When Rb2TeSe4 (C2/m, #12) is calculated with hybrid DFT (HSE06), the calculated band gap is 1.66 eV.
When Sc6NiTe2 (P-62m, #189) is calculated with DFT (r2SCAN), the calculated band gap is 0.00 eV. As measured, it has a band gap of 0 eV (a metal, no gap).
When La16CoO16Se3S8 (Cm, #8) is calculated with hybrid DFT (HSE06), the calculated band gap is 1.61 eV.
We ran hybrid DFT (HSE06) on Ba4PtTi3O12 (P3m1, #156) and found that its calculated band gap is 2.54 eV.
When Sr3Sc2O6 (I4/mmm, #139) (start: r²SCAN) is calculated with GW (G0W0@r2SCAN), the calculated band gap is 4.67 eV.
When B2 LiMg (Pm-3m) is calculated with DFT (r2SCAN), the calculated band gap is 0.00 eV.
When PbCl2 (Fm-3m) is calculated with r2SCAN+rVV10, the calculated band gap is 3.75 eV. In the lab, PbCl2 (orthorhombic, Pnma) shows a band gap of 4.88 eV (298 K).
We ran r2SCAN+rVV10 on Ta4Ru (I4/m, #87) and found that its calculated band gap is 0.00 eV.
When Ti(SO3)2 (titanium(IV) sulfite) (Pa-3, #205) (spin-unpolarized) is calculated with hybrid DFT (HSE06), the calculated band gap is 3.30 eV.
We ran hybrid DFT (HSE06) on Li2In2GeSe6 (Cc, #9) and found that its calculated band gap is 2.19 eV. In experiments on Li2In2GeSe6 (Cc), the optical gap is 2.3 eV (at an unstated temperature).
When TbTaO4 (P2/c) is calculated with hybrid DFT (HSE06) (remark: 4f levels left out), the calculated band gap is 5.68 eV. In the lab, TbTaO4 (C2/c) shows a band gap of 4.0 eV (optical transmittance).
We ran DFT (r2SCAN) on Y2PbO (P4/nmm, #129) and found that its calculated band gap is 0.00 eV.
When Gd7CoSc8O16 (R-3m) is calculated with hybrid DFT (HSE06), the calculated band gap is 0.00 eV.
When Ba5Ga4Se10 (Cmme, #67) is calculated with hybrid DFT (HSE06), the calculated band gap is 1.54 eV.
We ran hybrid DFT (HSE06) on SrAlSiN3 (Pmc21) and found that its calculated band gap is 4.53 eV.
We ran hybrid DFT (HSE06) on Sr3Ga8Sn(SeO3)16 (P1, #1) and found that its calculated band gap is 5.10 eV.